Simulation summary

Calculations on Mg2GeZnO4 [R3m] with PBE yield a computed smallest direct gap of 2.100 eV.
Calculations on a sheet of In8Te2Se5S (+3% uniaxial strain in its plane, at right angles to a shortest lattice vector, other dimensions held) with PBE+D3(BJ) yield an electron affinity of 4.42 eV.
With PBE, we obtain for SbCoO3 [P4mm] (at p = 6 GPa) a density of states within about 0.2 eV of the Fermi level of 0.373 states/eV per atom.
With HSE06, we obtain for ordered MoS1.5Se0.5 [P21/m] a computed smallest direct gap of 1.884 eV.
Calculations on yttrium scandate (YScO3) [Pm-3m] with PBE yield an energy of formation of -3.07 eV/atom.
Calculations on RbK2V3O8 [P-3m1] with PBE+U yield a net moment of 0.00 μB/atom.
Calculations on CdMnSSe [R3m] with PBEsol yield a density of states within about 0.4 eV of the Fermi level of 0.180 states/eV per atom and a largest spin moment on one atom of 4.133 μB.
Calculations on TaNbO5 [Pmm2] with rSCAN yield a computed band gap of 2.39 eV.
With MACE-MPA-0 (machine-learned potential), we obtain for YSc2InN4 [I-4m2] a lowest optical phonon at the zone centre (negative if imaginary) of 142.1 cm⁻¹.
With PBEsol, we obtain for Pb4TeSeS2 [Fmm2] a computed band gap of 0.00 eV.
Calculations on orthorhombic TaNi3 (+0.5% strain applied along the [001] axis) with PBE yield a volume of 12.4 Å³/atom. As measured, unstrained TaNi3 (Pmmn) has a volume of 12.34 Å³/atom (diffraction).
Calculations on L12 scandium trialuminide with r²SCAN yield a volume of 17.1 Å³/atom.
With PBEsol, we obtain for VSi [Cmmm] (on the lattice of TiSi) a mean distance to the nearest neighbour of 2.623 Å and a mean distance from the V site to its 12 nearest neighbours of 2.718 Å.
With LDA, we obtain for WMoS2Se2 [P3m1] a hole mass (harmonic mean over directions) of 0.712 m_e.
With rigid-ion Morse (force field), we obtain for CaAl2TiO6 [R32] a volume of 10.0 Å³/atom.
With MACE-MPA-0 (machine-learned potential), we obtain for KTi2CP [P4mm] (-2.25% biaxial strain in the (110) plane) an energy relative to the unstrained cell of 7.379 meV/atom and a mean in-plane stress, positive in tension of -2.561 GPa.